Task: estimate the PET-OMat-S (machine-learned potential) result for WGeSi2O8 [No. 47].
Answer: lowest optical phonon at the zone centre (negative if imaginary) -202.8 cm⁻¹

Task: estimate the WC result for a sheet of TaWSe4.
Answer: work function 5.55 eV

Task: estimate the PET-OMAD-S (machine-learned potential) result for ZrTi4Nb3N8 [No. 160] (at a pressure of 5 GPa).
Answer: volume 9.9 Å³/atom

Task: estimate the GGA-PBEsol result for Ba2ZrTiO6 [P4mm] (-1.5% biaxial strain in the (001) plane).
Answer: theoretical band gap 2.45 eV
As measured, unstrained Ba2ZrTiO6 (alloy, Pm-3m) has a band gap of 3.3 eV (diffuse reflectance).

Q: What does DFT-LDA give for Al4PAs3 [No. 38] (remark: without LO-TO splitting)?
A: The highest zone-center phonon frequency is 408 cm-1.

Task: estimate the PET-OMAD-S (machine-learned potential) result for TaNbN2 [No. 164] (biaxially strained by -2.4% in the (0001) plane).
Answer: energy relative to the unstrained cell 24.66 meV/atom and mean in-plane stress, positive in tension -16.71 GPa

Task: estimate the SevenNet-l3i5 (machine-learned potential) result for MnP-type NiSi [Pnma] (at 6 GPa).
Answer: volume 11.8 Å³/atom
In the lab, NiSi (Pnma) at ambient pressure shows a volume of 12.15 Å³/atom (diffraction).

Task: estimate the MACE-MPA-0+D3(BJ) (machine-learned potential) result for Te2Ta2S9 [Fdd2].
Answer: formation energy -0.47 eV/atom

Task: estimate the non-SCC DFTB (tight binding) result for α-quartz SiO2 [No. 154].
Answer: volume 12.3 Å³/atom
In the lab, it shows a volume of 13.03 Å³/atom (diffraction).

Task: estimate the DFT-LDA result for Cu2ScAlO4 [No. 187].
Answer: theoretical band gap 1.99 eV

Task: estimate the GGA-PBEsol result for GaAl2As3 [No. 119].
Answer: volume 22.9 Å³/atom

Task: estimate the CHGNet 0.3.0 (machine-learned potential) result for WGe2 [No. 139] (biaxially strained by +0.5% in the (100) plane).
Answer: volume 15.5 Å³/atom

Q: What does GGA-PBE give for TaWMo2 [No. 225]?
A: The elastic constant C44 is 97.09 GPa, the Drude plasma energy (mean over directions) is 7.306 eV, the resistivity times mean free path, ρλ (mean over directions) is 7.732 10⁻¹⁶ Ω m², the Poisson's ratio (Hill average) is 0.308, the longitudinal speed of sound in a polycrystal is 5.385 km/s and the transverse speed of sound in a polycrystal is 2.838 km/s.

Q: What does DFT-LDA give for PbCaSn2O6 [No. 121] (remark: doubtful: it includes the strain energy of another functional's geometry)?
A: The formation energy is -2.13 eV/atom.

Task: estimate the GGA-PBEsol result for ThPb [No. 141].
Answer: volume 29.4 Å³/atom
Experimentally, it has a volume of 29.15 Å³/atom (diffraction).

Q: What does GGA-PBE give for LaCu2 [P6/mmm]?
A: The lowest optical phonon at the zone centre (negative if imaginary) is 112.0 cm⁻¹.